We ran Stillinger-Weber (force field) on Hg5S2Se3 (Imm2) and found that its volume is 26.9 Å³ per atom.

When orthorhombic ordered RbAuSe₁.₅S₀.₅ (Amm2, #38) is calculated with r2SCAN, the volume is 29.2 Å³ per atom.

When cubic MoNi₃ intermetallic (Pm3̄n, #223) is calculated with PET-OMAD-S (machine-learned potential), the elastic constant C11 is 447.2 GPa, the elastic constant C12 is 133.6 GPa and the elastic constant C44 is -14.18 GPa.

We ran optB88-vdW on trigonal calcium manganese oxide Ca₂MnO₃ (P3̄m1, #164) and found that its net moment is 0.83 μB per atom.

We ran SOGGA on cubic lithium barium niobium oxide LiBa₂NbO₆ (Fm3̄m, #225) and found that its volume is 13.4 Å³ per atom.

When Ta2NbRu6Pt3 (C2/m) is calculated with HSEsol, the volume is 14.3 Å³ per atom.

When tetragonal SrRhGeSi₂ (I4mm, #107) is calculated with LDA+SOC, the energy of formation is -0.68 eV per atom.

Measurements on LiI (Fm-3m) find a highest zone-centre phonon of 144 cm⁻¹ (film, far-infrared transmission). We ran PET-OMat-S+D3(BJ) (machine-learned potential) on LiI (P-3m1) (remark: without LO-TO splitting) and found that its top optical phonon is 309 cm⁻¹.

We ran SOGGA11 on cubic CdPdNiIn intermetallic (F4̄3m, #216) and found that its lowest optical phonon at the zone centre (negative if imaginary) is 101.5 cm⁻¹.

When PbYAgS2Se (Cmcm) is calculated with r2SCAN, the volume is 24.1 Å³ per atom.

We ran PBEsol on Y2InCu3O6 (C2/m) (at 8 GPa) and found that its computed smallest direct gap is 2.092 eV.

We ran LDA on tetragonal Zr₂SiAsTe₂ (P4̄m2, #115) and found that its lowest optical phonon at the zone centre (negative if imaginary) is 70.34 cm⁻¹.

We ran r2SCAN on tetragonal SrCuTeF (P4/nmm, #129) (-1.2% [100] uniaxial strain) and found that its static permittivity is 12.2.

When KCoO2 (P4/nmm) (+1% biaxial strain in the (001) plane) is calculated with B3LYP (remark: not the ground state), the largest spin moment on one atom is 2.868 μB, the energy relative to the unstrained cell is 1.616 meV/atom and the mean in-plane stress, positive in tension is 1.717 GPa.

In experiments on HfO2 (P21/c) at ambient pressure, the shear modulus is 109.2 GPa (powder, sonic resonance at room temperature). In experiments on HfO2 (monoclinic, P21/c) at ambient pressure, the Young's modulus is 240 GPa (298 K). When t-HfO₂ (at 7.5 gigapascals) is calculated with PET-OMAD-S (machine-learned potential), the shear modulus (Hill average) is 103.7 GPa, the Young's modulus (Hill average) is 271.8 GPa, the elastic constant C11 is 447.9 GPa, the elastic constant C12 is 262.6 GPa, the elastic constant C13 is 99.48 GPa and the elastic constant C33 is 382.4 GPa.

When LaNi2P2 (I4/mmm) (at 2.5 GPa) is calculated with r2SCAN, the density of states within about 0.2 eV of the Fermi level is 0.361 states/eV per atom, the Drude plasma energy (mean over directions) is 4.098 eV, the Drude plasma energy (in the basal plane) is 3.915 eV, the Drude plasma energy (along c) is 4.442 eV, the resistivity times mean free path, ρλ (mean over directions) is 15.20 10⁻¹⁶ Ω m² and the resistivity times mean free path, ρλ (in the basal plane) is 16.87 10⁻¹⁶ Ω m².